First-principles data

crystal; space group; system; theory; V/N [Å3/atom]; experimental value
wolframite-type ScTaO₄; -; uniaxially strained by +1.5% along [001]; DFT (PBE); 12; -
monoclinic Zn₂Te₃O₈; C2/c, no. 15; biaxial ε∥ = +2%, (001) plane; DFT (PBEsol); 15; unstrained Zn2Te3O8 (C2/c): volume 14.82 Å³/atom (diffraction)
orthorhombic ZrGe₂SiO₈; Imm2, no. 44; -; rigid-ion Morse (force field); 10; -
LiAuO; C2/c; at 2.5 GPa; DFT (PBEsol); 13; -
Mo3Al; Immm; -; EAM (force field); 16; -
orthorhombic Cd₂Zn₆SeS₅Te₂; Cmm2, no. 35; biaxial ε∥ = -1%, (001) plane; PET-OMAD-S (machine-learned potential); 23; -
Li2MnV3O8; P63mc; -; DFT (PBE); 10; -
orthorhombic MgZn₂O₃; Pmm2, no. 25; -; SevenNet-0 (machine-learned potential); 12; -
tetragonal CoCu₂; I4/mmm, no. 139; -; vdW-DF-cx; 11; -
orthorhombic HfPtGe₂; Pmn2₁, no. 31; biaxial ε∥ = -2%, (001) plane; PET-OMAD-S (machine-learned potential); 17; -
orthorhombic InGaAlSb₃; Imm2, no. 44; -; DFT (PBEsol); 31; -
cubic LaLi₂In; Fm3̄m, no. 225; external pressure of 2 GPa; DFT (PBEsol); 21; -
trigonal Be₂YNbSi₂; P3̄m1, no. 164; biaxial ε∥ = -1%, (0001) plane; MACE-MPA-0 (machine-learned potential); 15; -
trigonal TiHfS₃Se; P3m1, no. 156; -; PBE+D3(BJ); 21; -
hexagonal RuCu; P6̄m2, no. 187; -; BLYP; 14; -
trigonal In₆P₅N; P31m, no. 157; -; MACE-MPA-0 (machine-learned potential); 24; -